DFT results

PBE+D3(BJ) predicts that a free-standing 2D crystal of GaTeCl (space group Pnnm, #58) (1 layer) has a computed minimum vertical band gap of 2.462 eV.
HSE06@PBE gives a (001) film of PbS (about 12 Å thick, with Sn for the outermost Pb) a computed minimum vertical band gap of 1.449 eV.
HSE06@PBE gives the (0001) β-silicon nitride surface (space group P63/m, #176) (4.4 Å film) a computed minimum vertical band gap of 2.697 eV. Experiment gives bulk Si3N4 (Fd-3m) a band gap of 4.85 eV (powder, soft X-ray emission and absorption).
PBEsol+D3(BJ) predicts that the (100) Cd2ZnS2Se surface (space group Imm2, #44) (6.1 Å film) has a computed minimum vertical band gap of 1.791 eV.
HSE06@PBE gives a free-standing 2D crystal of 1T-SnSSe (5 layers) a computed minimum vertical band gap of 1.288 eV.
PBE+D3(BJ) gives a free-standing 2D crystal of 1T-tin diselenide (space group P-3m1, #164) (4 layers) a computed minimum vertical band gap of 0.859 eV. Measurements on bulk SnSe2 (CdI2 type, P-3m1) find a smallest direct gap of 1.62 eV (single crystal, 300 K, forbidden direct transitions, optical absorption edge).
DFT (PBEsol) gives the (100) In2TeS surface (space group Pmn21, #31) (4.2 Å film) a computed minimum vertical band gap of 1.158 eV.
DFT (PBE) gives the (11-20) MgScAlO4 surface (space group R3m, #160) (6.5 Å film) a computed minimum vertical band gap of 3.768 eV.
GLLB-SC predicts that SiGe (space group Pmma, #51) has a computed minimum vertical band gap of 0.845 eV.
HSE06@PBE gives the (010) PbSnS2 surface (space group Amm2, #38) (10.3 Å film) (remark: doubtful) a computed minimum vertical band gap of 1.637 eV.
hybrid DFT (HSE06) predicts that InGaSe2 (space group R3m, #160) has a computed minimum vertical band gap of 1.141 eV.
HSE06+D4 gives LiOH (lithium hydroxide) (space group P4/nmm, #129) a computed minimum vertical band gap of 6.216 eV.
hybrid DFT (HSE06) predicts that the (10-10) surface of wurtzite CdO (space group P63mc) (15.7 Å film) has a computed minimum vertical band gap of 1.175 eV. Measurements on CdO (Fm-3m) find a smallest direct gap of 2.22 eV (polycrystal, optical, degenerate n-type, annealed at 800 C, Burstein-shifted, photocurrent spectroscopy).
HSE06@PBE gives CsBrF (space group I4/mmm, #139) a computed minimum vertical band gap of 3.865 eV.
DFT (PBEsol) predicts that the (110) zincblende gallium phosphide surface (space group F-43m, #216) (5.8 Å film) has a computed minimum vertical band gap of 0.850 eV. Measurements on bulk GaP (F-43m) find a smallest direct gap of 2.76 eV (E0 transition).
DFT-LDA predicts that the (100) surface of Te5Se (space group C2) (5.9 Å film) has a computed minimum vertical band gap of 0.742 eV.